{"compound": "delafossite copper(I) aluminate", "space_group": "R-3m, No. 166", "system": "biaxially strained by +1.6% in the (0001) plane", "method": "r²SCAN", "computed VBM–CBM gap [eV]": 2.2}
{"compound": "magnesium diiodide", "space_group": "R-3m, No. 166", "system": "biaxially strained by +3% in the (0001) plane", "method": "PBEsol+D3(BJ)", "remark": "without LO-TO splitting", "top zone-centre optical mode [cm⁻¹]": 268}
{"compound": "TaRhCo2", "space_group": "P4/mmm, No. 123", "method": "GGA-PBEsol", "average DOS within approximately ±0.2 eV of the Fermi level [states/eV per atom]": 0.849, "Fermi velocity averaged over the Fermi surface [10⁵ m/s]": 3.061, "Voigt–Reuss–Hill shear modulus [GPa]": 153.1, "VRH Young's modulus [GPa]": 388.1, "elastic modulus C11 [GPa]": 430.1, "elastic modulus C12 [GPa]": 219.9}
{"compound": "manganese monosulfide", "space_group": "R-3m, No. 166", "system": "[0001] axis strained uniaxially by -0.8%", "experiment": "unstrained MnS (α, Fm-3m): ordered moment 5 μB (for Mn, low temperature, neutron diffraction)", "method": "GGA-PBE", "max. atomic spin moment m_s [μB]": 4.035, "E(ε) − E(0) [meV atom⁻¹]": 0.395, "stress along the uniaxial loading direction (positive for tension) [GPa]": -0.726}
{"compound": "ordered Sc0.75Al0.25N", "space_group": "Cmmm, No. 65", "system": "biaxially strained by +1.6% in the (001) plane", "method": "PET-OMAD-S (machine-learned potential)", "volume per atom [A^3/atom]": 11}
{"compound": "AgAuSn8", "space_group": "C222", "method": "WC", "volume per atom [A^3/atom]": 25}
{"compound": "Co3Ni4Sn4", "space_group": "P3m1, No. 156", "method": "MACE-MPA-0 (machine-learned potential)", "softest optical mode frequency at q = 0 (negative if unstable) [cm⁻¹]": 43.02}
{"compound": "aluminium nitride", "system": "isolated sheet, +0.8% equibiaxial in-plane strain", "method": "rev-vdW-DF2", "remark": "without LO-TO splitting", "top zone-centre optical mode [cm⁻¹]": 832}
{"compound": "RbKHgO2", "space_group": "I4mm", "system": "-1.2% uniaxial strain along [001]", "method": "GGA-PBE", "E(ε) − E(0) [meV atom⁻¹]": 0.711, "stress along the uniaxial loading direction (positive for tension) [GPa]": -0.764}
{"compound": "copper indium oxide", "space_group": "P4mm, No. 99", "system": "constrained to the CuGaO2 lattice", "method": "LDA", "average DOS within approximately ±0.2 eV of the Fermi level [states/eV per atom]": 0.327, "Fermi velocity averaged over the Fermi surface [10⁵ m/s]": 5.290}
{"compound": "ordered Cd0.2Zn0.8Te", "space_group": "R3m, No. 160", "method": "Stillinger-Weber (force field)", "bulk modulus [GPa]": 50}
{"compound": "B20 cobalt monosilicide", "space_group": "P2_13, No. 198", "experiment": "bulk modulus 207 GPa", "method": "PET-MAD-S 1.6 (machine-learned potential)", "bulk modulus [GPa]": 213}